AgBr₃Ca in #164
functional: HSE06 hybrid DFT
calculated E_gap: 3.10 eV

Sc2AlO3N in R3m, start: HSE06
functional: GW (G₀W₀@HSE06)
calculated E_gap: 4.41 eV

BiRbTe₂ in #166
functional: HSE06 hybrid DFT
calculated E_gap: 1.55 eV

P₄Se₄ in #15
functional: r2SCAN+D4
calculated E_gap: 1.32 eV

Cu3PSe4 in Pmn21
functional: HSE06 hybrid DFT
calculated E_gap: 1.10 eV
experiment: band gap = 1.35 eV (optical band gap)

AgCrF₆Pd in #216
functional: r2SCAN+U
calculated E_gap: 1.86 eV

lead fluoride (PbF₂) in #190
functional: HSE06 hybrid DFT
calculated E_gap: 5.05 eV
experiment: PbF2 (phase not stated): band gap = 5.8 eV (300 K)

lithium chloride monoammoniate (Li(NH₃)Cl) in #4
functional: DD-r2SCANH
calculated E_gap: 8.92 eV

CsSrBr3 in P4/mbm
functional: optB86b-vdW
calculated E_gap: 4.40 eV

AsBeNaO₄ in #9
functional: DD-r2SCANH with spin-orbit coupling
calculated E_gap: 8.61 eV

LiMn3CrTe5 in C2/m
functional: r2SCAN meta-GGA
calculated E_gap: 0.00 eV

SrSiP2 in I-42d
functional: r2SCANh
calculated E_gap: 2.00 eV

Li₂PbS₄Si in #121
functional: HSE06 hybrid DFT
calculated E_gap: 3.07 eV
experiment: band gap = 2.51 eV (tetragonal)

Cs₃P₇ in #8
functional: HSE06 hybrid DFT
calculated E_gap: 2.94 eV

CuNaS in #67
functional: HSE06 hybrid DFT
calculated E_gap: 2.52 eV

GeS₄Zn₂ in #121
functional: GGA-PBE
calculated E_gap: 2.27 eV

CeFe₄Pd₁₁ in #12
functional: GGA-PBE
calculated E_gap: 0.00 eV

AgF₅Mn in #15
functional: r2SCAN+U
calculated E_gap: 0.00 eV

AuNaTe in #194
functional: GGA-PBE
calculated E_gap: 0.00 eV

FeTiO3 in R3c
functional: r2SCAN meta-GGA
calculated E_gap: 0.47 eV

rubidium calcium chloride (RbCaCl₃) in #63
functional: HSE06 hybrid DFT
calculated E_gap: 6.76 eV

Ba2La3Cu4O10 in I4mm
functional: r2SCAN meta-GGA
calculated E_gap: 0.00 eV

HfNbI6 in P-62m
functional: HSE06 hybrid DFT
calculated E_gap: 0.00 eV

Ag₂As₂Sr in #139
functional: HSE06 hybrid DFT
calculated E_gap: 0.00 eV